Calculated properties

According to WC, tetragonal AuBSe2 (I-42d, tetragonal) has a calculated smallest valence-to-conduction band gap at the same k-point of 0.794 eV.
According to TPSS, hexagonal ordered Mg0.5Zn0.5O (P-6m2, hexagonal) (+1% biaxial strain in the (10-10) plane) has a calculated smallest valence-to-conduction band gap at the same k-point of 1.998 eV. Measurements on Mg0.5Zn0.5O (alloy, P63mc) find a band gap of 4.5 eV (film).
At the GW (G0W0 from r2SCAN) level, trigonal SbSI (P3m1, trigonal) shows a calculated smallest valence-to-conduction band gap at the same k-point of 2.173 eV. Experimentally, SbSI (phase not stated) has a smallest direct gap of 2.03 eV (thermoabsorption).
According to HSE06, cubic Mg2Si (Fm-3m, cubic) (+2.4% uniaxial strain along [001], other dimensions held) has a calculated smallest valence-to-conduction band gap at the same k-point of 2.335 eV, a strain energy per atom of 4.663 meV atom⁻¹ and a stress along the uniaxial loading direction (positive for tension) of 2.892 GPa. In the lab, unstrained Mg2Si (Fm-3m) shows a smallest direct gap of 2.17 eV (roughly, at 77 K, by reflectivity).
According to M11, monoclinic Ga2S3 (-1.5% uniaxial strain along [010], other dimensions held) has a calculated smallest valence-to-conduction band gap at the same k-point of 7.853 eV. When unstrained Ga2S3 (Cc) is measured, the band gap is 3.2 eV.
According to PBEsol0, tetragonal ZnGa2GeN4 (I-42m, tetragonal) has a calculated smallest valence-to-conduction band gap at the same k-point of 3.633 eV. Experiment gives ZnGa2GeN4 (alloy, P63mc) a band gap of 3.02 eV.
According to PBEsol+D3(BJ), NaLi2PBr6 (R-3) has a calculated smallest valence-to-conduction band gap at the same k-point of 2.833 eV.
At the evGW@r2SCAN level, monoclinic RbNa2SbSeS3 (Cm, monoclinic) (on the lattice of CsNa2SbSeS3) shows a calculated smallest valence-to-conduction band gap at the same k-point of 4.862 eV.
At the DD-RSH-CAM level, Cd3ZnSe4 (I-42m) shows a calculated smallest valence-to-conduction band gap at the same k-point of 2.045 eV.
According to LC-ωPBE, rhombohedral F (R-3m, rhombohedral) (remark: doubtful: the result may owe much to the strain of another method's geometry) has a calculated smallest valence-to-conduction band gap at the same k-point of 12.11 eV.
At the HSE06 level, chalcopyrite ZnGeP2 (I-42d, tetragonal) shows a calculated smallest valence-to-conduction band gap at the same k-point of 2.061 eV. In the lab, it shows a smallest direct gap of 2.37 eV (chalcopyrite, 300 K, A transition, pseudodirect material).
According to HSE06+D3(BJ), BiS2 (P-1) has a calculated smallest valence-to-conduction band gap at the same k-point of 1.922 eV.
According to WC, trigonal Cd3Be3S2Se4 (P3m1, trigonal) has a calculated smallest valence-to-conduction band gap at the same k-point of 1.008 eV.
At the HSE06 level, MgCdZnS3 (Imm2) shows a calculated smallest valence-to-conduction band gap at the same k-point of 3.087 eV.
At the rev-vdW-DF2 level, tetragonal Cs3Ag2Br (P4/mmm, tetragonal) shows a calculated smallest valence-to-conduction band gap at the same k-point of 0.997 eV.
At the r2SCAN level, trigonal Mg2ZnP2 (P3m1, trigonal) shows a calculated smallest valence-to-conduction band gap at the same k-point of 1.897 eV.